DFT results

## BaMg4O5 [C2/m]
PBE0-1/3 results
theoretical direct band gap: 5.795 eV

## LaLu3O6 [Pmn21], biaxial ε∥ = +1%, (100) plane
HSE results
theoretical direct band gap: 3.969 eV

## CsCl-type SrTe
r2SCANh results
theoretical direct band gap: 1.328 eV
measured: SrTe (Fm-3m): smallest direct gap 3.6 eV (optical spectroscopy)

## 4H-SiC, biaxial ε∥ = -3.6%, (0001) plane
DD-RSH-CAM results
theoretical direct band gap: 4.499 eV
measured: unstrained SiC (3C, F-43m): smallest direct gap 6.0 eV (298 K)

## InGaAl2O6 [R-3], +1% uniaxial strain along [0001]
HSE results
theoretical direct band gap: 5.165 eV

## AgAuAl2O4 [P-6m2]
HSE results
theoretical direct band gap: 2.789 eV

## CaBa2Br6 [R-3m]
r²SCAN results
theoretical direct band gap: 4.732 eV

## GeHfO3 [P21/m]
HSE results
theoretical direct band gap: 3.604 eV

## AgIn2PS2 [I-4m2], on the lattice of AgIn2AsS2
HSE results
theoretical direct band gap: 1.115 eV

## Cu2SiS3 [Cmc21], biaxial ε∥ = -2%, (001) plane
PBE0-1/3 results
theoretical direct band gap: 3.970 eV
elastic strain energy: 7.252 meV per atom
half-trace of the in-plane stress tensor (compression negative): -3.329 GPa
measured: unstrained Cu2SiS3 (Cc): band gap 2.56 eV (powder)

## Ge5SSe2Te2 [R3m], biaxial ε∥ = +1%, (0001) plane
GGA-PBEsol results
theoretical direct band gap: 0.354 eV

## Al2BN2P [Imm2]
EV93 results
theoretical direct band gap: 1.709 eV

## InGa3AlAs2Sb3 [Cm], at 1.5 gigapascals
CAM-B3LYP results
theoretical direct band gap: 3.575 eV

## Ba2AgP [R-3m], using the Ba2AgAs cell parameters
HSE results
theoretical direct band gap: 1.480 eV

## Ga6As5Sb [P-4m2]
B3PW91 results
theoretical direct band gap: 1.280 eV

## CsRb5Au2Br4 [C2/m], biaxial ε∥ = -1.5%, (001) plane
GW (G0W0@r2SCAN) results
theoretical direct band gap: 5.515 eV